First-principles data

We ran GGA-PBE on SnO2 (P3121) and found that its V/N is 18.4 Å³/atom. In the lab, SnO2 (P42/mnm) shows a volume of 11.91 Å³/atom (diffraction).